Within LDA, Hf2Ti6C5 [Cm] is found to have a N(E) within ~0.4 eV of E<sub>F</sub> of 0.512 states/eV per atom.
TiNb<sub>2</sub>Pt [P4<sub>2</sub>/mmc, No. 131] was studied in PBEsol, where its N(E) within ~0.4 eV of E<sub>F</sub> equals 0.880 states/eV per atom.
A neutral platinum monovacancy in PtPd<sub>2</sub>Ni<sub>5</sub> [Pmm2, No. 25] (32-atom cell) was studied in r2SCAN, where its N(E) within ~0.4 eV of E<sub>F</sub> equals 0.997 states/eV per atom, its spin polarization near the Fermi level equals -68.44 %, its total spin moment per cell equals 20.16 Bohr magnetons and its maximum local spin moment equals 0.962 Bohr magnetons.
Within r2SCAN+SOC, a substitutional phosphorus impurity at the nitrogen site (site 2 of 2) in Ta<sub>5</sub>CN<sub>4</sub> [P-6m2, No. 187] (1 in 16) is found to have a N(E) within ~0.4 eV of E<sub>F</sub> of 0.295 states/eV per atom.
Within r2SCAN, Se substituting for Te (4-fold site) in Rh3Te8 [R-3] (1 in 24) is found to have a N(E) within ~0.4 eV of E<sub>F</sub> of 0.322 states/eV per atom.
Within r2SCAN+SOC, a substitutional indium impurity at the bismuth site in La<sub>3</sub>CoBi [R-3m, No. 166] (1 in 7) is found to have a N(E) within ~0.4 eV of E<sub>F</sub> of 0.843 states/eV per atom.
Within LDA, Ni2ZnAl2 [P4/mbm] is found to have a N(E) within ~0.4 eV of E<sub>F</sub> of 0.250 states/eV per atom.
Within r2SCAN, a substitutional aluminum impurity at the iron site (next to 4 Fe, 2 Pd and 6 Pt) in Fe<sub>5</sub>Pt<sub>4</sub>Pd [P2/m, No. 10] (1 in 20) is found to have a N(E) within ~0.4 eV of E<sub>F</sub> of 0.555 states/eV per atom, a spin polarization near the Fermi level of -54.58 %, a total spin moment per cell of 68.6 Bohr magnetons and a maximum local spin moment of 3.393 Bohr magnetons.
Within TASK, CrPd<sub>5</sub>Te [P4/mmm, No. 123] (remark: not the ground state) is found to have a N(E) within ~0.4 eV of E<sub>F</sub> of 0.711 states/eV per atom, a spin polarization near the Fermi level of 58.49 % and a maximum local spin moment of 3.913 Bohr magnetons.
Within r2SCAN, a substitutional bismuth impurity at the tin site in A15 Ta<sub>3</sub>Sn (25% Bi) is found to have a N(E) within ~0.4 eV of E<sub>F</sub> of 0.848 states/eV per atom.
Sr2CaAg3 [P-3m1] was studied in SOGGA, where its N(E) within ~0.4 eV of E<sub>F</sub> equals 0.706 states/eV per atom.
Within r2SCAN-L, a neutral native scandium interstitial in Sc<sub>4</sub>SbTe<sub>3</sub> [I4/mmm, No. 139] (32-atom cell) is found to have a N(E) within ~0.4 eV of E<sub>F</sub> of 0.758 states/eV per atom.
Within r2SCAN+D3(BJ), a substitutional tellurium impurity at the selenium site in NbSn<sub>3</sub>S<sub>7</sub>Se [P3m1, No. 156] (1 in 4) is found to have a N(E) within ~0.4 eV of E<sub>F</sub> of 0.194 states/eV per atom.
Within PBEsol+SOC, YTiO<sub>3</sub> [R3c, No. 161] is found to have a N(E) within ~0.4 eV of E<sub>F</sub> of 0.415 states/eV per atom, a maximum local spin moment of 0.782 Bohr magnetons and a maximum absolute site-resolved orbital moment m<sub>orb</sub> of 0.016 Bohr magnetons. In the lab, YTiO3 (Pnma) shows an ordered moment of 0.753 μB (for Ti, 2 K, neutron powder diffraction).
Within PBEsol, BaIrGa<sub>6</sub> [P4/mmm, No. 123] is found to have a N(E) within ~0.4 eV of E<sub>F</sub> of 0.388 states/eV per atom.
Within r2SCAN-L, a substitutional titanium impurity at the zirconium site in Zr<sub>2</sub>Al<sub>3</sub> [Fdd2, No. 43] (1 in 12) is found to have a N(E) within ~0.4 eV of E<sub>F</sub> of 0.578 states/eV per atom.
Within PBEsol, a substitutional gold impurity at the magnesium site in CaMgAg<sub>5</sub> [I-4m2, No. 119] (1 in 4) is found to have a N(E) within ~0.4 eV of E<sub>F</sub> of 0.356 states/eV per atom.
Within optB86b-vdW, a substitutional palladium impurity at the copper site in TiCu<sub>2</sub> [Fd-3m, No. 227] (1 in 16) is found to have a N(E) within ~0.4 eV of E<sub>F</sub> of 1.097 states/eV per atom, a spin polarization near the Fermi level of 32.90 %, a total spin moment per cell of 13.65 Bohr magnetons and a maximum local spin moment of 1.105 Bohr magnetons.
A neutral iridium monovacancy in ZrIrIn<sub>5</sub> [P4/mmm, No. 123] (28-atom cell) was studied in HSEsol, where its N(E) within ~0.4 eV of E<sub>F</sub> equals 0.355 states/eV per atom.
Within v2-sregTM, SrMg<sub>2</sub>Pd [Cmcm, No. 63] is found to have a N(E) within ~0.4 eV of E<sub>F</sub> of 0.556 states/eV per atom.
A substitutional hafnium impurity at the calcium site in Ca<sub>2</sub>Zn<sub>3</sub>InGa<sub>4</sub> [C222, No. 21] (1 in 6) was studied in r2SCAN+SOC, where its N(E) within ~0.4 eV of E<sub>F</sub> equals 0.244 states/eV per atom.
Within PBEsol, a neutral selenium monovacancy (next to 2 Cr and 1 Nb) in a sheet of NbCr<sub>2</sub>Se<sub>6</sub> (27-atom cell) is found to have a N(E) within ~0.4 eV of E<sub>F</sub> of 0.508 states/eV per atom, a spin polarization near the Fermi level of 22.58 % and a maximum local spin moment of 2.558 Bohr magnetons.
Co7NiCu4 [P3m1] was studied in PBEsol, where its N(E) within ~0.4 eV of E<sub>F</sub> equals 0.852 states/eV per atom, its spin polarization near the Fermi level equals -40.24 % and its maximum local spin moment equals 1.668 Bohr magnetons.
HfZrTiNi [I4/mmm, No. 139] was studied in r2SCAN, where its N(E) within ~0.4 eV of E<sub>F</sub> equals 1.056 states/eV per atom and its excess enthalpy over a mechanical mixture of P4/mmm Hf<sub>2</sub>TiNi and P4/mmm Zr<sub>2</sub>TiNi equals 2.314 meV per atom.